DFT results

formula  symmetry  system  functional  remark  result  experiment
Ta2CrMn3  R-3m  -  PBEsol+DMFT  -  largest long-lived d-shell local moment in the paramagnetic state 0.667 μ_B; maximum equal-time d-shell moment 2.077 μ_B; quasi-particle mass in units of the bare band mass 1.511  -
SiC  C2/m  -  GFN1-xTB (tight binding)  without LO-TO splitting  ω_max(Γ) 872 cm^-1  SiC (3-layer polytype, F-43m): highest zone-centre phonon 795 cm⁻¹ (Raman)
TlYTe2  R3m  -  HSE06  -  E_form -1.25 eV per atom  -
NbTiSi  Fmmm  -  r2SCAN  -  bulk resistivity at room temperature 31.8 μΩ cm  -
InAl3SbAs3  P3m1  -  PET-OMat-S (machine-learned potential)  -  lowest Γ-point phonon frequency excluding acoustic modes (imaginary reported as negative) 36.20 cm^-1  -
MgO  Fm-3m  uniaxial [111] strain of +0.5%  r2SCAN  -  strain energy 0.215 meV/atom; uniaxial stress (tension positive) 1.827 GPa  -
Zr2Sn3S4Se6  P3m1  -  r²SCAN+D3(BJ)  -  hole effective mass m_h* harmonically averaged over directions 0.300 m0  -
AgCuZnGeTe4  I-4  -1.5% biaxial strain parallel to (001)  MACE-MPA-0 (machine-learned potential)  -  lowest Γ-point phonon frequency excluding acoustic modes (imaginary reported as negative) 37.12 cm^-1  -
YRu2Ga2B  P4/mmm  -  PBEsol+DMFT  -  calculated VBM–CBM gap 0.00 eV  -
ScAgNiSn  F-43m  -  HSE06  -  near-Fermi-level density of states (DOS, window half-width ≈ 0.2 eV) 0.276 states/eV per atom; mean carrier speed at the Fermi energy 6.106 10⁵ m/s; Hill shear modulus 31.39 GPa; modulus of elasticity (Hill average) 86.22 GPa; second-order elastic constant C11 128.4 GPa; second-order elastic constant C12 106.1 GPa  -
Cu2InGaSe4  I-4  -  PET-MAD-S 1.6 (machine-learned potential)  -  mean atomic volume 25.0 Å^3/atom  -
InGa3Sb4  R3m  -  HSE06  -  calculated minimum direct band gap 0.339 eV  Ga0.75In0.25Sb (alloy, F-43m): band gap 0.5 eV (polycrystal, 300 K, electrical and optical)
Mo4GeC2Sb  P-6m2  lattice fixed to that of Nb4GeC2Sb  vdW-DF-cx  -  near-Fermi-level density of states (DOS, window half-width ≈ 0.2 eV) 0.681 states/eV per atom  -
Hf2S  P63/mmc  +1.5% biaxial strain in the (0001) plane, other dimensions held  PBEsol  -  lowest Γ-point phonon frequency excluding acoustic modes (imaginary reported as negative) 74.95 cm^-1  -
SnFBr  P2_1/m  -  LDA  -  mean atomic volume 23.7 Å^3/atom  -
Li2ScGaSe4  I-4  -  MACE-MPA-0 (machine-learned potential)  -  second-order elastic constant C44 18.31 GPa; Poisson's ratio from the Hill-averaged bulk and shear moduli 0.306; longitudinal sound velocity v_l (polycrystalline) 3.585 km/s; transverse sound velocity v_t of the polycrystalline aggregate 1.894 km/s; Debye temperature Θ_D from the average sound velocity 213.5 K  -
TiS2  I4/m  -  r2SCAN  -  cell parameter a 12.57 Å; lattice constant c 3.425 Å; mass density 2.749 g/cm^3; average distance from each atom to its closest neighbor 2.369 Å  TiS2 (CdI2 type, P-3m1): density 3.242 g/cm³ (single crystal, measured density)
Ga4AsSb3  Pmm2  -  ωB97X  -  calculated VBM–CBM gap 4.60 eV  GaAs0.25Sb0.75 (alloy, F-43m): band gap 0.68 eV (polycrystal, 300 K, optical)
AgInRuH6  P312  -  PBEsol  -  E_form 0.08 eV per atom  -
Ba2N2Cl  C2/c  -  SG4  doubtful: it includes the strain energy of another functional's geometry  E_form -1.26 eV per atom  -
Hf2PdAl3  R-3m  -  HSE06  -  near-Fermi-level density of states (DOS, window half-width ≈ 0.2 eV) 0.507 states/eV per atom  -
MgCu2HfTe4  I-42m  -  HSE06  -  calculated minimum direct band gap 1.903 eV  -
PdPb2  I4/mcm  lattice fixed to that of PdIn2  HSE06  -  calculated VBM–CBM gap 0.00 eV  unstrained PdPb2 (C16, I4/mcm): band gap 0 eV (a metal, no gap)
CaPbF6  Fm-3m  pressure: 8 GPa  BLYP  -  mean atomic volume 18.8 Å^3/atom  -
InAl2N3  P-3m1  pressure: 6 GPa  HSE06  -  calculated minimum direct band gap 4.466 eV  -
Ga4PAsSb2  R3m  at 3 GPa  SevenNet-l3i5 (machine-learned potential)  -  lowest Γ-point phonon frequency excluding acoustic modes (imaginary reported as negative) 39.41 cm^-1  -
InAu2Sb  R-3m  +1.6% uniaxial strain along [1-100]  r²SCAN+SOC  -  mean atomic volume 22.7 Å^3/atom  -
Ti3Mo2  R-3m  -1% biaxial strain parallel to (0001)  r²SCAN-L  -  calculated VBM–CBM gap 0.00 eV  -
ZrNiCuIn  F-43m  -  rSCAN  -  calculated VBM–CBM gap 0.00 eV  -
Na2TlInBr4  P2/m  uniaxial [100] strain of -3%  HSE06  -  mean atomic volume 31.9 Å^3/atom  -
Pb2CdS2Se  P3m1  -  N12  -  calculated VBM–CBM gap 0.80 eV  -
Ta5Fe  P4/mmm  -  r²SCAN+SOC  -  near-Fermi-level density of states (DOS, window half-width ≈ 0.2 eV) 0.872 states/eV per atom; largest on-site spin moment 1.738 μ_B; maximum absolute local orbital moment 0.065 μ_B  -